DFT results

formula & symmetry & system & measured & functional & remark & result \\
\hline
roquesite (CuInS2) & - & - & formation enthalpy -0.574 eV per atom (give or take 0.034, from 902 to 1,110 K, by Knudsen-cell mass spectrometry) & AM05 & doubtful: it includes the strain energy of another functional's geometry & formation energy -0.5 eV per atom \\
(11-20) Ti2SnN surface & R3m & slab thickness = 7.7 Å & - & DFT-LDA & doubtful: it includes the strain energy of another functional's geometry & surface energy 1.9 J/m² \\
ReFeP & Pnma & - & - & r2SCAN meta-GGA & doubtful: it includes the strain energy of another functional's geometry & formation energy -0.3 eV per atom \\
HgZnS2 & - & (110) film, about 8 Å thick (on the ordered crystal's own axes), with Se for the outermost S & - & vdW-DF2 & - & ionization energy 6.0 eV \\
Zn2Mo3O8 & P63mc & Au replacing Mo, sublattice concentration 1/6 & - & r2SCAN meta-GGA & doubtful: the cells may differ in a second way, such as a distortion that only some of them made, so their differences needn't come from the stated change & change in volume per atom 0.204 % \\
IrCo2Al & P4/mmm & (110) surface, 5.5 Å film & - & DFT-LDA & - & work function 4.9 eV \\
Cu2CdSnSeTe3 & Cm & - & - & DFT (PBEsol) & - & formation energy -0.2 eV per atom \\
SrPd3Ga & P4/nmm & - & - & SCAN & - & density of states within about 0.4 eV of the Fermi level 0.344 states/eV per atom \\
(001) HfCoGe surface & Pnma & slab thickness = 7.1 Å & - & HSE06 hybrid DFT & - & calculated band gap 0.0 eV \\
Al & Fm-3m & (001) surface, 8.0 Å film & work function 4.41 eV (fcc, (001) face) & rSCAN & - & work function 4.4 eV \\
Mo3VS4Te4 & Imm2 & - & - & HSE06 hybrid DFT & - & density of states within about 0.4 eV of the Fermi level 0.293 states/eV per atom \\
KNa2VSe4 & I-42m & - & - & HSE06 hybrid DFT & - & formation energy -1.1 eV per atom \\
HfPt2 & I4/mmm & (110) surface, 12.1 Å film & - & r2SCAN meta-GGA & - & mean distance to the nearest neighbour 2.728 Å; distance between the film's outermost nuclei 9.564 Å; shortest distance between two atoms 2.686 Å \\
PbCdSeTe & P1 & neutral Te-on-Cd antisite defect (site 2 of 3), 36-atom cell, chemical potentials of the pure elements & - & vdW-DF-C09 & doubtful: it includes the strain energy of another functional's geometry & formation energy 1.3 eV \\
(10-10) Y3Pd2Zn surface & P-3m1 & slab thickness = 8.5 Å & - & AM05 & - & density of states within about 0.2 eV of the Fermi level 0.686 states/eV per atom \\
NiGa5 & I4/mcm & Mn replacing Ni, sublattice concentration 1/4 & - & r2SCAN+rVV10 & doubtful & substitution energy 1.2 eV \\